{"formula": "Fe2GaCl8", "sg": "#8", "xc": "r2SCAN+U+rVV10", "Fe 3d electron count per atom (filled states)": 6.0, "band center ε_3d − E_VBM of occupied Fe states [eV]": -5.00, "Ga 4s electron count per atom (filled states)": 0.9, "band center ε_4s − E_VBM of occupied Ga states [eV]": -8.56, "Ga 4p electron count per atom (filled states)": 1.5, "Cl 3p electron count per atom (filled states)": 5.4}
{"formula": "CuInZrSeS2", "sg": "#63", "xc": "r²SCAN", "mean atoms-in-molecules (AIM) charge on Cu [e]": 0.38, "mean atoms-in-molecules (AIM) charge on In [e]": 0.75, "mean atoms-in-molecules (AIM) charge on Zr [e]": 2.09, "mean atoms-in-molecules (AIM) charge on Se [e]": -0.98, "mean atoms-in-molecules (AIM) charge on S [e]": -1.12}
{"formula": "Rb2Ni(SeO4)2·6H2O", "sg": "#14", "xc": "r2SCAN+U", "bulk modulus K [GPa]": 27}
{"formula": "C6H2O2Cl4·3H2O", "sg": "#2", "xc": "HSE06", "calculated band gap [eV]": 4.1}
{"formula": "RbTiBr3", "sg": "#2", "xc": "r2SCAN+U+rVV10", "magnetic transition temperature (MFA) [K]": 486, "paramagnetic Curie temperature θ_p [K]": -417, "energy width of the spin-wave spectrum [meV]": 213, "maximum spin-wave velocity [km s⁻¹]": 59, "velocity of the slowest spin waves [km s⁻¹]": 3.9}
{"formula": "Co8Rh2Pt", "sg": "#12", "xc": "HSE06", "calculated band gap [eV]": 0.0}
{"formula": "Mg10Zn3In3", "sg": "#189", "xc": "r²SCAN", "lightness (L*)": 94, "a* coordinate in CIELAB color space": 0.00, "CIELAB b*": 0.00, "CIELAB chroma C*": 1}
{"formula": "Zn14GaAl", "sg": "P4/mmm", "xc": "r²SCAN", "reflectivity (450 nm) [%]": 73, "reflectivity (550 nm) [%]": 89, "reflectivity (633 nm) [%]": 96, "reflectivity (650 nm) [%]": 96}
{"formula": "Ca2Rh3Au", "sg": "#166", "xc": "r²SCAN", "Rh 4d electron count per atom (filled states)": 8.5, "occupied Rh 4d band centre relative to E_F [eV]": -2.12, "Au 5d electron count per atom (filled states)": 9.6, "occupied Au 5d band centre relative to E_F [eV]": -5.23}
{"formula": "SrAcAl3O7", "sg": "Cmm2", "xc": "r²SCAN", "calculated lowest direct bandgap including spin-orbit interaction [eV]": 4.91}
{"formula": "Ca3Mg5Si8O24", "sg": "P1", "xc": "r²SCAN", "hole effective mass at 7° from the a axis [m_0]": 3.7, "hole effective mass at 22° from the normal to the ac plane [m_0]": 30}
{"formula": "Cs3TlCu2Br8", "sg": "#164", "xc": "r2SCAN+rVV10 shifted to the HSE06 gap", "calculated optical absorption onset relative to E_g [eV]": 0.13, "direct optical absorption onset E_onset at 10 μm⁻¹ [eV]": 0.70, "direct optical absorption coefficient α at λ = 589 nm [per μm]": 15, "theoretical maximum power conversion efficiency of a 0.5 μm thick solar cell from direct absorption [%]": 11.5}
{"formula": "Rb3CdZn2F9", "sg": "P-3m1", "xc": "r²SCAN", "mean atomic volume [A^3/atom]": 15}
{"formula": "Mg2Ag4Zn", "sg": "#65", "xc": "r²SCAN", "ε_1 at 633 nm": -16, "imaginary part of the dielectric function at 633 nm": 7.0}
{"formula": "TlAgBeBr4", "sg": "P21/m", "xc": "r2SCAN+rVV10", "heat of formation [eV/atom]": -0.9}
{"formula": "Rb6H4Se", "sg": "#63", "xc": "r2SCAN+rVV10", "mean atoms-in-molecules (AIM) charge on Rb [e]": 0.76, "mean atoms-in-molecules (AIM) charge on H [e]": -0.77, "mean atoms-in-molecules (AIM) charge on Se [e]": -1.50}
{"formula": "NaCuUS3", "sg": "#63", "xc": "r²SCAN", "net spin moment [μB per atom]": 0.3}
{"formula": "C18H17BrN2O2", "sg": "#4", "xc": "r2SCAN+rVV10", "E above hull [meV atom⁻¹]": 209, "cohesive energy of the solid [eV/atom]": 5.01, "volumetric mass density [g/cm^3]": 1.66}
{"formula": "Ni5Pt4", "sg": "I4/mmm", "xc": "r²SCAN", "mean atomic volume [A^3/atom]": 13}
{"formula": "Sr2PdZn4Ga3", "sg": "P-4m2", "xc": "r²SCAN", "product of resistivity and electron mean free path along the least favourable axis [×10⁻¹⁶ Ω m²]": 31.1}
{"formula": "Pd5AuAl3", "sg": "P63/mcm", "xc": "r²SCAN", "minimum palladium–aluminum bond distance d_min [Å]": 2.43, "shortest Au–Au bond length [Å]": 2.75, "shortest Pd–Pd bond length [Å]": 2.75}
{"formula": "Mn2Al3", "sg": "P4132", "xc": "r²SCAN", "Mn 3d projected DOS at the Fermi level (states/eV per Mn atom)": 0.63, "Al 3p projected DOS at the Fermi level (states/eV per Al atom)": 0.17}
{"formula": "Fr3Sb2Br9", "sg": "#164", "xc": "r2SCAN+rVV10", "mean atoms-in-molecules (AIM) charge on Fr [e]": 0.87, "mean atoms-in-molecules (AIM) charge on Sb [e]": 1.40, "mean atoms-in-molecules (AIM) charge on Br [e]": -0.60}
{"formula": "orthorhombic CrI2", "experiment": "volume 33.43 Å³/atom (diffraction)", "xc": "r2SCAN+U+rVV10", "mean atomic volume [A^3/atom]": 34}
{"formula": "U2NpO6", "sg": "#164", "xc": "r2SCAN+U", "valence band effective density of states N_v at room temperature [cm⁻³]": 1.4e+20, "spacing between the uppermost valence band and the next one of like spin [eV]": 0.18, "absolute energy difference between the majority- and minority-spin VBMs [eV]": 2.66}
{"formula": "Sc5Se4", "sg": "#87", "xc": "r²SCAN", "mean atomic volume [A^3/atom]": 23}
{"formula": "Y3Rh9Si2Bi3", "sg": "#189", "xc": "r²SCAN", "mean atoms-in-molecules (AIM) charge on Y [e]": 1.75, "mean atoms-in-molecules (AIM) charge on Rh [e]": -0.80, "mean atoms-in-molecules (AIM) charge on Si [e]": 0.57, "mean atoms-in-molecules (AIM) charge on Bi [e]": 0.27}
{"formula": "Al3CrS6", "sg": "#146", "xc": "HSE06", "calculated minimum direct band gap [eV]": 2.99}
{"formula": "TlCrGe2Cl8", "sg": "#147", "xc": "r2SCAN+U+rVV10", "net spin moment [μB per atom]": 0.2}
{"formula": "BaMgAuAl2", "sg": "#44", "xc": "r²SCAN", "g(E_F) [per eV per atom]": 0.52}
{"formula": "La3Pd2Sn4", "sg": "#12", "xc": "r²SCAN", "lightness (L*)": 72, "a* coordinate in CIELAB color space": 1, "CIELAB b*": 1, "CIELAB chroma C*": 2}
{"formula": "Y3Rh2Au3", "sg": "#189", "xc": "r²SCAN", "elastic stiffness constant C11 [GPa]": 166, "elastic stiffness constant C12 [GPa]": 94.3, "elastic stiffness constant C13 [GPa]": 84.9, "elastic stiffness constant C33 [GPa]": 137, "elastic stiffness constant C44 [GPa]": 41.8}